Relaxed structures from a DFT study of Sn on Bi's site in Bi2Se3 (R-3m)

They can include metastable forms and reference structures, such as a clean host or a free molecule. Learned potentials proposed many of the starting structures, and made any amorphous part.

A periodic cell (Bi19Se30Sn, charge -1), relaxed in r2SCAN+rVV10:
50
Lattice="-10.3616 3.5894 0 -4.1447 -4.7858 -9.76 -6.217 -5.9823 9.76" pbc="T T T"
Bi -12.442 -2.395 -7.858
Bi -8.291 -2.381 -7.846
Se -14.506 -3.583 -6.293
Se -10.359 -3.574 -6.305
Se -6.215 -3.575 -6.302
Se -12.435 0.008 -6.301
Se -16.583 -4.789 -3.477
Se -12.433 -4.794 -3.475
Se -8.298 -4.8 -3.468
Se -14.522 -1.208 -3.47
Se -10.395 -1.208 -3.475
Se -6.23 -1.222 -3.474
Bi -18.66 -5.995 -1.933
Bi -14.512 -5.954 -1.905
Bi -10.367 -5.981 -1.925
Bi -6.22 -5.981 -1.917
Bi -12.436 -2.389 -1.918
Bi -8.276 -2.403 -1.896
Bi -4.158 -2.4 -1.911
Bi -10.395 1.174 -1.91
Se -16.58 -7.184 -0.009
Se -12.438 -7.18 -0.007
Se -8.291 -7.176 0
Se -14.517 -3.617 -0.022
Se -10.376 -3.592 -0.005
Se -6.251 -3.58 -0.024
Se -12.408 0.01 -0.028
Se -8.289 0.007 -0.011
Se -4.144 0.002 0
Bi -10.364 -8.377 1.915
Bi -16.574 -4.751 1.936
Bi -12.434 -4.75 1.941
Bi -8.261 -4.8 1.943
Sn -14.5 -1.202 1.945
Bi -10.379 -1.212 1.934
Bi -6.2 -1.216 1.926
Bi -2.097 -1.217 1.929
Se -14.505 -5.959 3.479
Se -10.364 -5.972 3.467
Se -6.234 -5.977 3.496
Se -12.398 -2.386 3.495
Se -8.272 -2.383 3.471
Se -4.14 -2.363 3.477
Se -8.32 -7.201 6.288
Se -14.498 -3.591 6.274
Se -10.362 -3.617 6.286
Se -6.226 -3.603 6.281
Bi -12.446 -4.779 7.82
Bi -8.31 -4.784 7.829
Se -16.57 -2.391 9.752

A periodic cell (Bi19Se30Sn, charge +1), relaxed in r2SCAN+rVV10:
50
Lattice="-10.3616 3.5894 0 -4.1447 -4.7858 -9.76 -6.217 -5.9823 9.76" pbc="T T T"
Bi -12.418 -2.396 -7.788
Bi -8.282 -2.411 -7.806
Se -14.503 -3.578 -6.255
Se -6.217 -3.597 -6.253
Se -10.348 -3.6 -6.249
Se -12.412 0.026 -6.245
Se -16.597 -4.807 -3.478
Se -12.46 -4.813 -3.472
Se -8.297 -4.807 -3.489
Se -14.503 -1.211 -3.5
Se -10.33 -1.222 -3.465
Se -6.215 -1.187 -3.473
Bi -6.227 -5.989 -1.953
Bi -4.137 -2.38 -1.966
Bi -18.661 -5.965 -1.9
Bi -14.527 -5.992 -1.923
Bi -10.37 -5.989 -1.911
Bi -12.448 -2.411 -1.939
Bi -8.303 -2.397 -1.936
Bi -10.344 1.221 -1.927
Se -16.585 -7.17 0.024
Se -12.434 -7.175 0.017
Se -8.291 -7.185 0.008
Se -10.344 -3.58 0.011
Se -8.301 -0.018 0.026
Se -4.152 -0.008 0.006
Se -0.021 -0.007 0.015
Se -6.086 -3.647 0.072
Se -14.496 -3.467 0.07
Se -12.558 -0.074 0.084
Sn -14.498 -1.19 1.784
Bi -16.568 -4.796 1.945
Bi -12.441 -4.796 1.936
Bi -8.289 -4.774 1.933
Bi -10.362 -1.194 1.946
Bi -6.218 -1.206 1.933
Bi -2.057 -1.204 1.939
Bi -10.355 -8.372 1.96
Se -6.039 -5.876 3.35
Se -4.143 -2.576 3.359
Se -12.605 -2.304 3.357
Se -14.493 -5.982 3.497
Se -10.346 -5.957 3.506
Se -8.304 -2.391 3.5
Se -8.245 -7.169 6.259
Se -14.542 -3.615 6.302
Se -10.399 -3.559 6.284
Se -6.223 -3.592 6.29
Bi -8.281 -4.778 7.842
Bi -12.438 -4.786 7.866

A periodic cell (Bi19Se30Sn, atomic moments summing to 0.7 μB), relaxed in r2SCAN+rVV10:
50
Lattice="-10.3616 3.5894 0 -4.1447 -4.7858 -9.76 -6.217 -5.9823 9.76" pbc="T T T"
Se -4.155 -4.781 -9.753
Bi -12.435 -2.382 -7.827
Bi -8.291 -2.392 -7.834
Se -14.509 -3.57 -6.284
Se -10.358 -3.577 -6.287
Se -6.223 -3.581 -6.287
Se -12.427 0.027 -6.283
Se -16.596 -4.797 -3.464
Se -12.454 -4.798 -3.466
Se -8.299 -4.801 -3.469
Se -14.517 -1.209 -3.477
Se -10.371 -1.209 -3.456
Se -6.229 -1.2 -3.466
Bi -18.669 -5.981 -1.915
Bi -14.522 -5.958 -1.901
Bi -10.374 -5.979 -1.919
Bi -6.227 -5.983 -1.925
Bi -12.444 -2.392 -1.921
Bi -8.285 -2.399 -1.903
Bi -4.154 -2.389 -1.933
Bi -10.387 1.19 -1.903
Se -16.589 -7.167 0.007
Se -12.44 -7.169 0.005
Se -8.297 -7.174 0.007
Se -14.51 -3.555 0.016
Se -10.36 -3.583 0.005
Se -6.19 -3.595 0.009
Se -12.475 -0.016 0.012
Se -8.306 -0.005 0.006
Se -4.154 0.004 0.001
Bi -10.366 -8.366 1.933
Bi -16.568 -4.767 1.925
Bi -12.445 -4.773 1.929
Bi -8.28 -4.777 1.928
Sn -14.506 -1.188 1.898
Bi -10.38 -1.189 1.928
Bi -6.221 -1.201 1.921
Bi -2.08 -1.202 1.919
Se -6.14 -5.92 3.422
Se -4.148 -2.459 3.413
Se -12.51 -2.34 3.422
Se -14.503 -5.965 3.479
Se -10.356 -5.955 3.479
Se -8.298 -2.376 3.476
Se -8.288 -7.183 6.283
Se -14.53 -3.601 6.302
Se -10.386 -3.587 6.294
Se -6.234 -3.596 6.293
Bi -12.45 -4.775 7.84
Bi -8.305 -4.779 7.834

A periodic cell (Bi37Se57Sn, charge -1), relaxed in r2SCAN+rVV10:
95
Lattice="-4.1447 9.5717 -9.76 -14.5063 3.5894 0 -4.1447 11.9646 9.76" pbc="T T T"
Se -4.144 9.569 -9.755
Bi -16.585 11.961 -7.828
Bi -12.434 11.971 -7.827
Bi -8.294 11.975 -7.831
Se -4.149 7.173 -6.273
Se -14.507 10.768 -6.272
Se -10.363 10.772 -6.273
Se -6.223 10.773 -6.273
Se -16.584 14.359 -6.274
Se -12.439 14.361 -6.27
Se -8.292 14.371 -6.263
Se -10.361 5.981 -3.483
Se -6.218 5.983 -3.484
Se -16.577 9.575 -3.482
Se -12.432 9.572 -3.486
Se -8.287 9.571 -3.485
Se -4.144 9.573 -3.479
Se -14.514 13.164 -3.484
Se -10.379 13.171 -3.493
Se -6.213 13.162 -3.484
Se -16.581 16.752 -3.483
Se -12.427 16.759 -3.487
Se -8.279 16.754 -3.49
Bi -12.435 4.788 -1.929
Bi -8.281 4.789 -1.928
Bi -4.142 4.815 -1.901
Bi -14.508 8.381 -1.926
Bi -10.356 8.384 -1.931
Bi -6.209 8.381 -1.915
Bi -16.576 11.972 -1.914
Bi -12.425 11.977 -1.936
Bi -8.266 11.957 -1.904
Bi -14.523 15.545 -1.904
Bi -10.371 15.548 -1.941
Bi -18.646 15.552 -1.915
Bi -6.219 15.552 -1.933
Bi -16.573 19.14 -1.926
Bi -12.434 19.128 -1.937
Bi -8.293 19.143 -1.933
Se -10.365 3.588 0.002
Se -6.22 3.582 -0.003
Se -2.073 3.585 -0.002
Se -4.149 7.147 -0.029
Se -12.435 7.177 0.001
Se -8.292 7.175 -0.001
Se -14.51 10.771 0.005
Se -10.367 10.768 -0.007
Se -6.245 10.781 -0.031
Se -16.555 14.372 -0.026
Se -12.425 14.36 -0.001
Se -8.289 14.361 -0.003
Se -18.651 17.945 0.007
Se -14.497 17.952 0.004
Se -10.361 17.95 0.007
Se -20.722 21.535 0.005
Se -16.581 21.535 0.007
Se -12.432 21.543 0.007
Bi -14.514 5.987 1.929
Bi -10.361 5.982 1.936
Bi -12.431 9.571 1.931
Bi -8.256 9.556 1.949
Bi -14.542 13.143 1.948
Bi -10.359 13.15 1.925
Bi -6.193 13.134 1.948
Bi -16.611 16.723 1.949
Bi -12.447 16.739 1.926
Bi -8.291 16.737 1.928
Bi -18.653 20.334 1.936
Bi -14.514 20.334 1.93
Bi -10.367 20.336 1.929
Bi -6.212 6.019 1.951
Bi -16.585 9.608 1.95
Sn -4.147 9.569 1.961
Se -14.505 8.377 3.484
Se -10.364 8.374 3.487
Se -6.234 8.366 3.509
Se -16.561 11.956 3.512
Se -12.43 11.963 3.483
Se -8.283 11.954 3.492
Se -14.515 15.547 3.494
Se -10.365 15.545 3.484
Se -6.221 15.549 3.489
Se -18.651 15.57 3.51
Se -16.579 19.142 3.488
Se -12.439 19.139 3.486
Se -14.497 10.766 6.278
Se -10.363 10.759 6.275
Se -6.208 10.764 6.272
Se -8.288 14.337 6.27
Se -16.575 14.357 6.275
Se -12.43 14.356 6.276
Se -18.649 17.955 6.276
Bi -14.502 13.159 7.832
Bi -10.346 13.166 7.829
Bi -6.225 13.168 7.825

A periodic cell (Bi37Se57Sn, charge +1), relaxed in r2SCAN+rVV10:
95
Lattice="-4.1447 9.5717 -9.76 -14.5063 3.5894 0 -4.1447 11.9646 9.76" pbc="T T T"
Se -4.147 9.579 -9.747
Bi -16.575 11.963 -7.813
Bi -12.434 11.965 -7.814
Bi -8.291 11.958 -7.81
Se -4.14 7.177 -6.259
Se -14.504 10.765 -6.263
Se -10.363 10.761 -6.258
Se -6.215 10.765 -6.258
Se -16.571 14.362 -6.26
Se -12.419 14.371 -6.255
Se -8.286 14.354 -6.264
Se -10.357 5.983 -3.479
Se -6.209 5.979 -3.484
Se -16.575 9.565 -3.488
Se -12.428 9.568 -3.478
Se -8.286 9.576 -3.485
Se -4.134 9.574 -3.502
Se -10.324 13.145 -3.461
Se -14.481 13.163 -3.484
Se -6.218 13.162 -3.483
Se -12.428 16.744 -3.472
Se -8.303 16.748 -3.465
Se -16.561 16.754 -3.491
Bi -6.216 8.374 -1.955
Bi -16.563 11.96 -1.959
Bi -18.643 15.568 -1.956
Bi -14.478 15.569 -1.951
Bi -12.426 4.783 -1.921
Bi -8.292 4.788 -1.917
Bi -4.14 4.772 -1.941
Bi -14.494 8.366 -1.929
Bi -10.358 8.369 -1.916
Bi -12.43 11.947 -1.902
Bi -8.294 11.971 -1.94
Bi -10.343 15.562 -1.891
Bi -6.211 15.566 -1.915
Bi -8.283 19.15 -1.916
Bi -16.584 19.157 -1.928
Bi -12.431 19.168 -1.905
Se -10.354 3.593 0.014
Se -6.208 3.606 0.017
Se -2.072 3.604 0.017
Se -12.43 7.182 0.012
Se -8.279 7.186 0.007
Se -14.498 10.758 -0.003
Se -10.346 10.767 0.019
Se -8.287 14.344 0.021
Se -12.452 14.351 0.017
Se -18.649 17.946 -0.001
Se -14.527 17.938 0.006
Se -10.362 17.94 0.012
Se -20.726 21.536 0.01
Se -16.574 21.539 0.007
Se -12.439 21.529 0.015
Se -4.136 7.319 0.082
Se -6.093 10.703 0.083
Se -16.682 14.293 0.075
Sn -4.147 9.568 1.784
Bi -14.507 5.983 1.948
Bi -10.357 5.984 1.942
Bi -6.213 5.975 1.931
Bi -16.586 9.561 1.934
Bi -12.438 9.572 1.947
Bi -8.293 9.577 1.937
Bi -14.505 13.17 1.932
Bi -6.224 13.157 1.933
Bi -16.57 16.748 1.925
Bi -8.288 16.749 1.95
Bi -18.654 20.328 1.942
Bi -14.511 20.332 1.949
Bi -10.361 20.339 1.95
Bi -10.376 13.162 1.957
Bi -12.432 16.753 1.951
Se -6.059 8.466 3.358
Se -16.742 12.058 3.353
Se -18.651 15.365 3.351
Se -14.512 8.389 3.506
Se -10.345 8.378 3.505
Se -12.458 11.963 3.51
Se -8.293 11.973 3.499
Se -6.207 15.54 3.504
Se -14.509 15.554 3.494
Se -10.365 15.559 3.506
Se -16.592 19.125 3.504
Se -12.434 19.144 3.504
Se -14.529 10.783 6.269
Se -10.358 10.785 6.287
Se -6.228 10.777 6.295
Se -16.58 14.358 6.283
Se -12.434 14.36 6.284
Se -8.285 14.395 6.295
Se -18.649 17.918 6.273
Bi -14.509 13.17 7.838
Bi -10.375 13.168 7.852
Bi -6.199 13.162 7.856

A periodic cell (Bi37Se57Sn, atomic moments summing to 0.7 μB), relaxed in r2SCAN+rVV10:
95
Lattice="-4.1447 9.5717 -9.76 -14.5063 3.5894 0 -4.1447 11.9646 9.76" pbc="T T T"
Bi -16.579 11.963 -7.826
Bi -12.435 11.967 -7.825
Bi -8.291 11.962 -7.827
Se -4.144 7.176 -6.272
Se -14.505 10.767 -6.271
Se -10.363 10.767 -6.27
Se -6.217 10.768 -6.271
Se -16.577 14.361 -6.271
Se -12.426 14.368 -6.271
Se -8.289 14.36 -6.273
Se -10.36 5.982 -3.49
Se -6.212 5.983 -3.49
Se -16.576 9.571 -3.491
Se -12.43 9.57 -3.493
Se -8.285 9.574 -3.489
Se -4.14 9.572 -3.498
Se -14.5 13.162 -3.491
Se -10.352 13.158 -3.484
Se -6.215 13.161 -3.489
Se -16.575 16.754 -3.493
Se -12.425 16.753 -3.49
Se -8.291 16.751 -3.487
Bi -12.432 4.787 -1.932
Bi -8.286 4.789 -1.933
Bi -4.141 4.805 -1.919
Bi -14.5 8.374 -1.938
Bi -10.357 8.376 -1.933
Bi -6.21 8.379 -1.937
Bi -16.573 11.966 -1.94
Bi -12.426 11.965 -1.934
Bi -8.272 11.958 -1.918
Bi -18.647 15.557 -1.94
Bi -14.515 15.551 -1.927
Bi -10.36 15.554 -1.934
Bi -6.218 15.558 -1.933
Bi -12.433 19.143 -1.934
Bi -8.288 19.146 -1.93
Bi -16.58 19.151 -1.939
Se 0 0.002 0.003
Se -10.359 3.59 0.001
Se -6.215 3.595 0.001
Se -2.071 3.595 0.002
Se -12.433 7.181 -0.001
Se -8.286 7.181 -0.004
Se -4.142 7.214 0.009
Se -14.504 10.762 -0.006
Se -10.356 10.768 0.001
Se -6.185 10.752 0.007
Se -16.602 14.342 0.003
Se -12.439 14.355 0
Se -8.288 14.353 0.004
Se -18.65 17.947 -0.005
Se -14.515 17.946 -0.003
Se -10.362 17.945 0.002
Se -20.724 21.536 0
Se -16.578 21.537 0.001
Se -12.437 21.536 0.004
Bi -14.508 5.985 1.934
Bi -10.358 5.985 1.934
Bi -6.207 5.992 1.926
Bi -16.59 9.58 1.924
Bi -12.436 9.571 1.934
Bi -8.277 9.574 1.927
Sn -4.148 9.57 1.911
Bi -6.217 13.145 1.923
Bi -14.524 13.163 1.922
Bi -10.369 13.158 1.936
Bi -16.586 16.734 1.921
Bi -12.437 16.749 1.932
Bi -8.289 16.743 1.933
Bi -18.653 20.333 1.933
Bi -14.514 20.335 1.934
Bi -10.363 20.337 1.932
Se -6.146 8.418 3.432
Se -16.653 12.007 3.43
Se -18.653 15.469 3.428
Se -14.512 8.386 3.488
Se -10.351 8.379 3.488
Se -12.449 11.966 3.487
Se -8.29 11.964 3.487
Se -6.214 15.542 3.487
Se -14.511 15.551 3.484
Se -10.366 15.554 3.49
Se -16.586 19.129 3.487
Se -12.437 19.142 3.489
Se -14.517 10.776 6.263
Se -10.36 10.772 6.268
Se -6.218 10.77 6.275
Se -16.578 14.358 6.274
Se -12.432 14.358 6.271
Se -8.288 14.366 6.277
Se -18.651 17.933 6.264
Bi -14.504 13.165 7.828
Bi -10.357 13.166 7.829
Bi -6.218 13.165 7.828

A periodic cell (Bi19Se30Sn, charge +1), relaxed in HSE06:
50
Lattice="-10.3616 3.5894 0 -4.1447 -4.7858 -9.76 -6.217 -5.9823 9.76" pbc="T T T"
Bi -12.412 -2.399 -7.81
Bi -8.278 -2.411 -7.828
Se -14.498 -3.576 -6.31
Se -10.345 -3.598 -6.303
Se -6.216 -3.598 -6.303
Se -12.414 0.024 -6.299
Se -14.503 -1.214 -3.452
Se -16.596 -4.807 -3.418
Se -12.467 -4.811 -3.42
Se -8.301 -4.8 -3.432
Se -10.327 -1.224 -3.414
Se -6.216 -1.185 -3.421
Bi -18.666 -5.963 -1.881
Bi -14.528 -5.996 -1.906
Bi -10.375 -5.986 -1.893
Bi -6.232 -5.985 -1.936
Bi -12.448 -2.41 -1.92
Bi -8.308 -2.393 -1.918
Bi -4.144 -2.382 -1.945
Bi -10.345 1.222 -1.909
Se -16.585 -7.17 0.022
Se -12.432 -7.176 0.015
Se -8.293 -7.186 0.007
Se -10.342 -3.583 0.011
Se -8.297 -0.017 0.024
Se -4.154 -0.007 0.004
Se -0.023 -0.006 0.014
Se -6.077 -3.653 0.082
Se -14.493 -3.454 0.08
Se -12.568 -0.08 0.094
Sn -14.496 -1.189 1.761
Bi -10.357 -8.372 1.941
Bi -16.563 -4.802 1.925
Bi -12.437 -4.801 1.916
Bi -8.287 -4.769 1.911
Bi -10.36 -1.194 1.922
Bi -6.217 -1.209 1.912
Bi -2.053 -1.206 1.919
Se -6.038 -5.879 3.286
Se -4.141 -2.573 3.298
Se -12.603 -2.306 3.297
Se -14.49 -5.982 3.448
Se -8.303 -2.389 3.447
Se -10.339 -5.957 3.454
Se -8.255 -7.173 6.322
Se -10.396 -3.554 6.341
Se -6.229 -3.592 6.346
Se -14.549 -3.621 6.361
Bi -12.439 -4.784 7.887
Bi -8.282 -4.776 7.863

A periodic cell (Bi19Se30Sn, net moment 1 μB), relaxed in HSE06:
50
Lattice="-10.3616 3.5894 0 -4.1447 -4.7858 -9.76 -6.217 -5.9823 9.76" pbc="T T T"
Se -4.155 -4.781 -9.753
Bi -12.433 -2.386 -7.836
Bi -8.289 -2.396 -7.844
Se -14.51 -3.575 -6.314
Se -10.357 -3.582 -6.317
Se -6.222 -3.585 -6.317
Se -12.428 0.022 -6.313
Se -16.596 -4.791 -3.434
Se -12.453 -4.793 -3.436
Se -8.299 -4.797 -3.439
Se -14.518 -1.204 -3.447
Se -10.371 -1.204 -3.426
Se -6.229 -1.194 -3.436
Bi -18.671 -5.979 -1.905
Bi -14.524 -5.954 -1.891
Bi -10.376 -5.976 -1.909
Bi -6.229 -5.979 -1.914
Bi -12.446 -2.388 -1.911
Bi -8.287 -2.397 -1.894
Bi -4.156 -2.385 -1.924
Bi -10.389 1.193 -1.893
Se -16.589 -7.167 0.007
Se -12.441 -7.169 0.005
Se -8.297 -7.175 0.007
Se -14.51 -3.555 0.016
Se -10.36 -3.583 0.005
Se -6.19 -3.594 0.009
Se -12.475 -0.015 0.012
Se -8.306 -0.005 0.006
Se -4.154 0.003 0.001
Bi -10.363 -8.369 1.923
Bi -16.566 -4.771 1.916
Bi -12.443 -4.776 1.919
Bi -8.279 -4.781 1.918
Sn -14.504 -1.192 1.887
Bi -10.378 -1.192 1.918
Bi -6.219 -1.205 1.911
Bi -2.078 -1.204 1.91
Se -14.503 -5.971 3.448
Se -10.357 -5.96 3.45
Se -6.14 -5.925 3.392
Se -4.148 -2.465 3.382
Se -8.298 -2.382 3.446
Se -12.51 -2.344 3.392
Se -8.288 -7.178 6.312
Se -14.53 -3.597 6.332
Se -10.387 -3.581 6.324
Se -6.234 -3.591 6.323
Bi -8.307 -4.775 7.844
Bi -12.452 -4.771 7.851

A periodic cell (Bi19Se30Sn, charge -1), relaxed in HSE06:
50
Lattice="-10.3616 3.5894 0 -4.1447 -4.7858 -9.76 -6.217 -5.9823 9.76" pbc="T T T"
Bi -12.439 -2.399 -7.864
Bi -8.289 -2.386 -7.852
Se -14.506 -3.59 -6.32
Se -10.358 -3.578 -6.33
Se -6.217 -3.577 -6.326
Se -12.44 0.003 -6.329
Se -16.584 -4.783 -3.449
Se -12.432 -4.787 -3.448
Se -8.299 -4.794 -3.44
Se -14.524 -1.203 -3.443
Se -10.4 -1.199 -3.45
Se -6.233 -1.216 -3.446
Bi -18.662 -5.994 -1.928
Bi -10.369 -5.976 -1.918
Bi -6.222 -5.979 -1.907
Bi -14.514 -5.95 -1.899
Bi -12.434 -2.383 -1.91
Bi -8.279 -2.399 -1.889
Bi -4.159 -2.393 -1.907
Bi -10.398 1.175 -1.902
Se -16.58 -7.185 -0.011
Se -12.44 -7.181 -0.009
Se -8.292 -7.178 0
Se -14.518 -3.631 -0.029
Se -10.375 -3.592 -0.006
Se -6.262 -3.572 -0.032
Se -12.399 0.019 -0.035
Se -8.291 0.007 -0.014
Se -4.142 0.003 0
Bi -10.363 -8.38 1.907
Bi -16.573 -4.754 1.929
Bi -12.426 -4.753 1.935
Bi -8.256 -4.807 1.937
Sn -14.497 -1.205 1.944
Bi -10.377 -1.219 1.927
Bi -6.195 -1.218 1.923
Bi -2.097 -1.219 1.924
Se -14.505 -5.963 3.448
Se -10.362 -5.98 3.44
Se -8.272 -2.39 3.449
Se -6.25 -5.994 3.472
Se -12.384 -2.401 3.471
Se -4.139 -2.347 3.457
Se -8.32 -7.195 6.317
Se -14.492 -3.583 6.298
Se -10.361 -3.621 6.312
Se -6.226 -3.597 6.308
Bi -12.45 -4.774 7.827
Bi -8.314 -4.78 7.834
Se -16.567 -2.39 9.752

A periodic cell (Bi19Se30Sn, charge +1), relaxed in DD-RSH-CAM:
50
Lattice="-10.3616 3.5894 0 -4.1447 -4.7858 -9.76 -6.217 -5.9823 9.76" pbc="T T T"
Bi -12.412 -2.399 -7.804
Bi -8.277 -2.41 -7.822
Se -14.497 -3.574 -6.293
Se -10.344 -3.597 -6.287
Se -6.215 -3.597 -6.287
Se -12.414 0.025 -6.283
Se -14.503 -1.215 -3.469
Se -16.597 -4.808 -3.433
Se -12.467 -4.813 -3.436
Se -8.301 -4.802 -3.448
Se -10.328 -1.226 -3.431
Se -6.215 -1.185 -3.436
Bi -4.143 -2.382 -1.95
Bi -18.666 -5.965 -1.886
Bi -14.529 -5.996 -1.912
Bi -10.375 -5.986 -1.898
Bi -6.231 -5.985 -1.94
Bi -12.448 -2.409 -1.924
Bi -8.308 -2.394 -1.924
Bi -10.345 1.221 -1.915
Se -16.585 -7.17 0.022
Se -12.433 -7.175 0.014
Se -8.293 -7.185 0.007
Se -10.342 -3.582 0.011
Se -8.298 -0.018 0.023
Se -4.153 -0.007 0.004
Se -0.022 -0.007 0.014
Se -6.08 -3.65 0.08
Se -14.494 -3.459 0.079
Se -12.565 -0.077 0.092
Sn -14.496 -1.189 1.766
Bi -10.357 -8.371 1.946
Bi -16.563 -4.801 1.932
Bi -12.437 -4.8 1.922
Bi -8.286 -4.77 1.918
Bi -10.362 -1.195 1.929
Bi -6.217 -1.208 1.918
Bi -2.054 -1.206 1.924
Se -6.037 -5.88 3.304
Se -4.141 -2.57 3.314
Se -12.604 -2.307 3.314
Se -14.489 -5.981 3.464
Se -10.339 -5.956 3.472
Se -8.303 -2.388 3.464
Se -8.254 -7.173 6.304
Se -14.549 -3.622 6.343
Se -10.396 -3.556 6.323
Se -6.229 -3.593 6.331
Bi -12.439 -4.783 7.881
Bi -8.282 -4.776 7.857

A periodic cell (Bi19Se30Sn, net moment 1 μB), relaxed in DD-RSH-CAM:
50
Lattice="-10.3616 3.5894 0 -4.1447 -4.7858 -9.76 -6.217 -5.9823 9.76" pbc="T T T"
Se -4.155 -4.781 -9.753
Bi -12.433 -2.386 -7.829
Bi -8.289 -2.395 -7.838
Se -14.509 -3.573 -6.297
Se -10.357 -3.581 -6.301
Se -6.222 -3.583 -6.3
Se -12.428 0.023 -6.297
Se -16.597 -4.792 -3.45
Se -12.453 -4.794 -3.453
Se -8.3 -4.798 -3.456
Se -14.518 -1.205 -3.464
Se -6.229 -1.195 -3.452
Se -10.371 -1.205 -3.443
Bi -18.671 -5.979 -1.912
Bi -14.524 -5.955 -1.898
Bi -10.376 -5.976 -1.916
Bi -6.229 -5.98 -1.921
Bi -12.446 -2.388 -1.918
Bi -8.288 -2.397 -1.901
Bi -4.156 -2.386 -1.93
Bi -10.389 1.193 -1.9
Se -16.589 -7.167 0.007
Se -12.441 -7.169 0.005
Se -8.297 -7.175 0.007
Se -14.51 -3.555 0.016
Se -10.36 -3.583 0.005
Se -6.19 -3.594 0.009
Se -12.475 -0.015 0.012
Se -8.306 -0.005 0.006
Se -4.154 0.003 0.001
Bi -10.363 -8.368 1.93
Bi -16.566 -4.77 1.923
Bi -12.443 -4.775 1.926
Bi -8.278 -4.78 1.925
Sn -14.504 -1.192 1.894
Bi -10.378 -1.192 1.925
Bi -6.219 -1.205 1.918
Bi -2.078 -1.204 1.917
Se -6.14 -5.924 3.408
Se -4.147 -2.464 3.399
Se -12.509 -2.343 3.409
Se -14.502 -5.97 3.465
Se -10.356 -5.959 3.466
Se -8.298 -2.381 3.463
Se -8.288 -7.179 6.296
Se -14.53 -3.598 6.315
Se -10.387 -3.582 6.308
Se -6.234 -3.592 6.306
Bi -12.452 -4.771 7.844
Bi -8.307 -4.776 7.837

A periodic cell (Bi19Se30Sn, charge -1), relaxed in DD-RSH-CAM:
50
Lattice="-10.3616 3.5894 0 -4.1447 -4.7858 -9.76 -6.217 -5.9823 9.76" pbc="T T T"
Bi -12.44 -2.398 -7.86
Bi -8.288 -2.385 -7.85
Se -14.506 -3.587 -6.306
Se -10.358 -3.578 -6.319
Se -6.215 -3.577 -6.315
Se -12.435 0.004 -6.314
Se -16.584 -4.784 -3.463
Se -12.432 -4.79 -3.462
Se -8.298 -4.797 -3.455
Se -14.523 -1.204 -3.456
Se -10.395 -1.204 -3.462
Se -6.231 -1.217 -3.46
Bi -18.662 -5.993 -1.931
Bi -14.514 -5.951 -1.902
Bi -10.37 -5.978 -1.922
Bi -6.222 -5.978 -1.913
Bi -12.438 -2.385 -1.915
Bi -8.278 -2.401 -1.894
Bi -4.159 -2.396 -1.909
Bi -10.398 1.177 -1.906
Se -16.58 -7.184 -0.009
Se -12.438 -7.179 -0.007
Se -8.29 -7.177 0
Se -14.517 -3.618 -0.022
Se -10.376 -3.592 -0.005
Se -6.251 -3.58 -0.024
Se -12.408 0.011 -0.027
Se -8.289 0.007 -0.011
Se -4.144 0.002 0
Bi -10.362 -8.379 1.911
Bi -16.572 -4.755 1.933
Bi -12.432 -4.753 1.938
Bi -8.259 -4.804 1.941
Sn -14.497 -1.206 1.941
Bi -10.377 -1.215 1.93
Bi -6.198 -1.219 1.923
Bi -2.095 -1.219 1.926
Se -14.504 -5.964 3.465
Se -10.364 -5.976 3.453
Se -6.233 -5.981 3.483
Se -12.398 -2.389 3.482
Se -8.273 -2.387 3.457
Se -4.14 -2.368 3.463
Se -8.32 -7.197 6.302
Se -14.498 -3.588 6.287
Se -10.363 -3.612 6.3
Se -6.226 -3.599 6.295
Bi -12.448 -4.776 7.824
Bi -8.312 -4.78 7.832
Se -16.57 -2.391 9.752
